Computed values

- Cr1 Na1 Se2 in P-3m1, under 3 GPa: optPBE-vdW volume 20.1 Å³/atom; vs experiment: Cr1 Na1 Se2 (R-3m) at ambient pressure: volume = 20.50 Å³/atom (300 K, diffraction)
- As3 B2 Ga1 in P6_3mc, +1% biaxial strain parallel to (0001): DFT-LDA calculated direct band gap 0.300 eV
- Fe2Co2Pd3 in R3m: MACE-MPA-0 (machine-learned potential) ΔEf 0.05 eV per atom
- O2 S1 Se1 Te2 in Pm, +1% biaxial strain parallel to (001): r2SCAN+D3(BJ) CBM effective mass 0.27 m_e
- Ag1 Ca2 Cl6 Li1 in R3, -1% biaxial strain parallel to (0001): r²SCAN calculated bandgap energy 4.33 eV
- Ag2 Cu7 in P-31m, [0001], [1-100] shear strain component = +1.5%: r2SCAN+SOC (remark: doubtful) density of states N(E) averaged over approximately EF ± 0.2 eV 0.252 states/eV per atom
- Sb2 Se5 in C2/m: DFT-LDA density of states N(E) averaged over approximately EF ± 0.2 eV 0.070 states/eV per atom
- Mo2 O8 Zr1 in P-3m1: HSE calculated bandgap energy 4.51 eV
- Mo3 S5 Ta1 Te3 in P3m1: HSE06+D3(BJ) density of states N(E) averaged over approximately EF ± 0.4 eV 0.164 states/eV per atom
- C17H22B10 in P-1: HSE06+D3 calculated direct band gap 2.864 eV
- C2 Nb1 Ta3 in C2/m, +3% biaxial strain parallel to (001), zero out-of-plane strain: MACE-MPA-0 (machine-learned potential) strain energy 45.41 meV/atom, average in-plane normal stress (+ tensile, − compressive) 15.78 GPa
- Cd1 Li2 Sn1 in Fm-3m: SevenNet-0 (machine-learned potential) ΔEf -0.32 eV per atom